Calculated properties

At the r2SCAN level, TlBa4Cu3O8 (space group P4/mnc) shows a maximum local magnetic moment of 0.41 μ_B, a saturation magnetic polarisation Js of 0.00 T and an energetic preference for ferromagnetism over the lowest-lying alternative ordering of -43 meV per magnetic atom.

According to r2SCAN+rVV10, KSi3AsS5 (space group P1) has a magnetization M of 0.00 Bohr magnetons per atom.

According to r2SCAN, SrCuGeSi2 (space group I4mm, no. 107) has a calculated electronic band gap of 0.00 eV.

According to PBE, HfNbV4 (space group R-3m, no. 166) has a magnetization M of 0.00 Bohr magnetons per atom.

At the r2SCAN+rVV10 level, BiGeTaO6 (space group Pc, no. 7) shows an E_form of -2.19 eV per atom.

According to r2SCAN, kesterite Ag2FeSnS4 has a mean atomic volume of 22.9 Å³/atom. As measured, Ag2FeSnS4 (I-42m) has a volume of 22.57 Å³/atom (diffraction).

According to r2SCAN+rVV10, In3TaS4 (space group I-43m) has an E_form of -0.65 eV per atom.

According to r2SCAN, Li2CoSi3 (space group P63/mmc, no. 194) has a D_calc of 3.34 g/cm3, an energy above the lowest-energy combination of other phases of 39 meV atom⁻¹, a cohesion energy of 3.94 eV per atom and a total density of states (TDOS) at EF of 0.28 per eV per atom.

At the r2SCAN+rVV10 level, FeSbO4 (iron antimonate) (space group Pnc2, no. 30) shows a magnetization M of 0.00 Bohr magnetons per atom.

At the PBEsol level, MoN (space group Pnma) shows a D_calc of 9.30 g/cm3 and a total density of states (TDOS) at EF of 0.43 per eV per atom. Measurements on MoN (phase not stated) find a density of 9180 kg/m³.

At the r2SCAN level, CaTiN2 (space group Pmmn) (no spin) shows a D_calc of 3.60 g/cm3 and a cohesion energy of 5.73 eV per atom.

At the HSE06 level, NbSeSCl2 (space group C2/m) shows a calculated minimum direct band gap of 2.17 eV.

At the r2SCAN+rVV10 level, CrOF (space group Pca21, no. 29) shows an E_form of -2.71 eV per atom.

According to PBE, VMnFe2 (space group Fm-3m) has a mean atomic volume of 11.7 Å³/atom.

At the r2SCAN+U, by a search for non-collinear orders level, FeF3 (iron(III) fluoride) (space group P6/mmm, no. 191) shows a net magnetisation with non-collinear spins allowed of 0.00 μB per formula unit.

According to r2SCAN, Zr5FeSn3 (space group P63/mcm, no. 193) has an E_form of -0.54 eV per atom.